| crystal | space group | system | lab value | method | result |
|---|---|---|---|---|---|
| WMo2ReS8 | P-6m2 | +1.2% biaxial strain in the (0001) plane | - | PBE+D3(BJ) | a-axis length 3.184 Å; unit-cell edge length c 23.88 Å; mass density 6.481 g/cm3; average nearest-neighbor distance 2.406 Å; distance from molybdenum to the closest atom in its first coordination shell 2.408 Å; maximum distance from Mo to its first-shell neighbors 2.409 Å |
| Al2SeS | No. 187 | +4.5% biaxial strain in the (0001) plane | - | PBE+D3(BJ) | a-axis length 3.800 Å; unit-cell edge length c 15.58 Å; mass density 2.813 g/cm3; average nearest-neighbor distance 2.430 Å; distance from sulfur to the closest atom in its first coordination shell 2.388 Å; maximum distance from S to its first-shell neighbors 2.388 Å |
| ScAlCO | R-3m | - | a = 3.26, c = 30.116 Å (293 K, X-ray diffraction) | DFT-r2SCAN | a-axis length 3.274 Å; unit-cell edge length c 30.12 Å; mass density 3.562 g/cm3; average nearest-neighbor distance 1.990 Å |
| CuAsSe2 | No. 115 | - | - | DFT-PBEsol | a-axis length 4.395 Å; unit-cell edge length c 4.623 Å; mass density 5.513 g/cm3; average nearest-neighbor distance 2.459 Å |